## hexagonal lanthanum oxide (P3̄m1), -1.5% biaxial strain in the (0001) plane
revPBE results
static k value: 31.8
experiment: unstrained La2O3 (hexagonal, P-3m1): static permittivity = 30

## ordered WS₁.₅Se₀.₅, ultrathin sheet
PBE0@PBE results
theoretical energy gap: 3.01 eV

## CuCd₂ZnO₄ (P3m1)
MACE-MPA-0 (machine-learned potential) results
average volume per atom: 14.4 A^3/atom

## Si₂CO₂ (I4̄m2)
PBE+D3(BJ) results
formation enthalpy: -1.60 eV per atom

## 2H-CuGaO2 (P63/mmc)
PET-MAD-S 1.6 (machine-learned potential) results
lowest ω_opt(Γ) (< 0 if imaginary): 55.78 cm-1

## CuO (cupric oxide) (P4/nmm)
DFT (LDA) results
average volume per atom: 10.9 A^3/atom
experiment: CuO (C2/c): volume = 10.11 Å³/atom (diffraction)

## LiNbO2 (P63/mmc), -3.6% uniaxial strain along [0001]
DFT-PBEsol results
mean transverse strain ε_trans: 0.332 %

## periclase (magnesium oxide)
DFT (LDA) results
average volume per atom: 9.0 A^3/atom
experiment: volume = 9.35 Å³/atom (300 K, diffraction)